Simulation summary

| Crystal | Space group | System | Method | Remark | Result | measured |
|---|---|---|---|---|---|---|
| HfTi₂Ga | P4/mmm | - | HSE06 | - | calculated VBM–CBM gap 0.00 eV | - |
| BeHg₃S₄ | I4̄2m | - | r2SCAN+D3(BJ)-ATM | doubtful | mean clamped-ion dielectric constant 7.890; long-wavelength index of refraction (isotropic average) 2.809 | - |
| strontium hexafluorogermanate (SrGeF₆) | R3̄ | - | PBEsol | - | E_f -3.08 eV/atom | - |
| HfNb₃V₂N₆ | P3m1 | - | r²SCAN | - | phonon-limited basal-plane resistivity at 300 K 30.86 μΩ·cm; phonon-limited resistivity along the c axis at 300 K 69.48 μΩ·cm; dimensionless electron–phonon coupling λ_el-ph 0.266; electronic mean free path ℓ at 300 K 6.986 nm | - |
| GaAl₄As₅ | Cm | - | r²SCAN | - | E_f -0.60 eV/atom | - |
| Pb₄HgSSe₄ | R3m | - | r²SCAN | - | average volume per atom 36.0 Å^3/atom | - |
| europium dicarbide (EuC₂) | I4/mmm | (001) in-plane biaxial strain of +2% | PBEsol | - | magnetization M 2.25 Bohr magnetons per atom | unstrained EuC2 (C2/c): saturation moment per atom 2.233 μB (ceramic, 2.5 K, vibrating sample magnetometry up to 14 T) |
| Pd₇Tl | I4/mmm | - | PBEsol | - | elastic stiffness constant C33 215.0 GPa; elastic stiffness constant C44 72.40 GPa; Poisson's ratio from the Hill-averaged bulk and shear moduli 0.383; aggregate compressional wave velocity V_P 4.369 km s⁻¹; transverse acoustic velocity v_T in polycrystalline form 1.899 km s⁻¹; Θ_D (elastic) 257.3 K | - |
| MoSiGe | P3212 | - | MS0 | doubtful: the gap is so narrow that the bands may be inverted | electron effective mass 0.47 mₑ | - |
| Sc4IrAg3 | P4/mmm | - | r²SCAN | - | E_f -0.50 eV/atom | - |
| Na₂LiAlH₆ | Fm3̄m | - | RPA@r2SCAN | - | E_f -0.33 eV/atom | - |
| BeZnSe₂ | Pmn2₁ | - | r²SCAN | - | calculated lowest direct bandgap 2.911 eV | - |
| KCuH₂ | C2/m | uniaxial [001] strain of +3% | PBEsol | without LO-TO splitting | ω_max(Γ) 1379 cm⁻¹ | - |
| MgZnO₂ | Cmmm | (001) in-plane biaxial strain of +0.75% | MS1 | - | ΔE vs. the undeformed cell 0.763 meV per atom; avg. in-plane stress (+ = tension) 1.333 GPa | - |
| MnO2 | Pnnm | at 4.5 GPa | LDA | - | average volume per atom 8.7 Å^3/atom | MnO2 (P42/mnm) at ambient pressure: volume 9.30 Å³/atom (diffraction) |
| PdV₂O₆ | C2/m | - | PBEsol | - | transverse acoustic velocity v_T in polycrystalline form 2.059 km s⁻¹; Θ_D (elastic) 280.7 K | - |
| Zr₄TiNb₃Ge₄ | I4̄2m | - | r²SCAN | - | average volume per atom 18.5 Å^3/atom | - |
| fluorine (F) | R3̄m | external pressure of 2 GPa | LDA | doubtful: the pseudopotential, basis or grid may have caused an error | average volume per atom 10.4 Å^3/atom | - |
| Ni₂In₃ | P3̄m1 | ε_biax = +2% in the (112̄0) plane, all other strains zero | BLYP | - | calculated VBM–CBM gap 0.00 eV | - |
| NbRuSi | P-6m2 | on the lattice of NbRuGe | WC | - | electronic density of states near the Fermi level (within about 0.2 eV) 0.554 states/eV per atom; Fermi velocity averaged over the Fermi surface 5.199 10⁵ m/s | - |
| Mg₅TaO₆ | C2/m | - | vdW-DF2 | doubtful: a missing or small moment may come from starting with too little spin, or none | calculated VBM–CBM gap 0.00 eV | - |
| Sc₃In₂Al₂N₇ | R3̄m | - | PBE0 | - | average volume per atom 10.7 Å^3/atom | - |
| Mn₄HgSeTe₄ | I4̄ | - | MACE-MPA-0 (machine-learned potential) | not the ground state | incompressibility 41 GPa | - |
| BaCaZnIn | F4̄3m | - | PBEsol | - | incompressibility 31 GPa | - |